Computed values

| compound | symmetry | case | functional | remark | cell volume per atom [Å³ per atom] | expt. |
|---|---|---|---|---|---|---|
| Ca2Ti2MnO8 | #12 | (001) in-plane biaxial strain of +2% | PET-OMat-S (machine-learned potential) | - | 12.6 | - |
| CsAgO | #139 | P = 2 GPa | MACE-MPA-0 (machine-learned potential) | - | 26.1 | CsAgO (I4/mmm) at ambient pressure: volume 26.96 Å³/atom (diffraction) |
| Si7C | #12 | (001) in-plane biaxial strain of +1.5% | DFT (PBEsol) | - | 17.5 | - |
| CoCuSn2 | #164 | (11-20) in-plane biaxial strain of -0.5% | PET-MAD-S 1.6 (machine-learned potential) | - | 17.5 | - |
| La3Ni2 | #148 | - | r2SCAN meta-GGA | - | 25.4 | - |
| HgZnSb | #129 | - | DFT (PBE) | - | 26.7 | - |
| Hg4Cr2As3I3 | #6 | spin-paired calculation | DFT (PBEsol) | - | 26.7 | - |
| Na2AgSbO4 | #187 | - | revPBE | - | 16.3 | - |
| HgSCl | #11 | - | r²SCAN+D4 | - | 25.0 | - |
| α-WSi2 | - | (001) in-plane biaxial strain of -2% | DFT (PBEsol) | - | 12.9 | unstrained WSi2 (I4/mmm): volume 13.48 Å³/atom (diffraction) |
| CoPt2Ni | #65 | - | DFT-LDA | not the ground state | 12.5 | - |
| ZnO | P42/mnm | -1.5% uniaxial strain along [100] | DFT (PBEsol) | - | 12.4 | unstrained ZnO (P63mc): volume 11.90 Å³/atom (293 K, diffraction) |